Calculations on Sr5CaAg4Zn2 in No. 12 with HSE06 hybrid DFT yield a volume of 30.2 Å³ per atom.

Calculations on MgInSc2Ni in No. 63 with BLYP yield a volume of 20.8 Å³ per atom.

With WC, we obtain for WC-type MoN in P-6m2 a volume of 10.0 Å³ per atom. Measurements on MoN (P63mc) find a volume of 10.01 Å³/atom (diffraction).

Calculations on Na2K3Br5 in No. 12 with GAM yield a volume of 34.0 Å³ per atom.